First-principles data

compound; space group; case; lab value; theory; remark; highest phonon wavenumber at q = 0 (without LO–TO splitting) [cm^-1]
Cu₂O; Pn-3m, no. 224; +3% axial strain in the [110] direction; unstrained Cu2O (cuprite, Pn-3m): highest zone-centre phonon 605 cm⁻¹ (single crystal, infrared reflectance with Kramers-Kronig transformation); DFT (PBEsol); without LO-TO splitting; 668
Bi₂Tl; P6/mmm, no. 191; -; -; MACE-MPA-0 (machine-learned potential); without LO-TO splitting; 68
NiNbSi; F-43m, no. 216; at p = 3 GPa; -; PET-OMAD-S (machine-learned potential); without LO-TO splitting; 310
PbBr2; -; sheet; -; DFT (PBE); without LO-TO splitting; 134
CuAu-I ordered GaInAs₂; P-4m2, no. 115; -; -; SevenNet-0 (machine-learned potential); without LO-TO splitting; 216
zinc-blende SiGe; F-43m; -0.8% biaxial strain in the (001) plane; Si0.5Ge0.5 (diamond-type random alloy, Fd-3m): highest zone-centre phonon 490 cm⁻¹ (film, 300 K, Raman scattering); DFT (PBEsol); without LO-TO splitting; 411
tetragonal perovskite TiPbO₃; -; -; highest zone-centre phonon 626.8 cm⁻¹ (tetragonal perovskite, ceramic, 300 K, unpolarised Raman); DFT (PBEsol); without LO-TO splitting; 656
AlIn₃O₆; Cm, no. 8; -; -; MACE-MPA-0+D3(BJ) (machine-learned potential); without LO-TO splitting; 689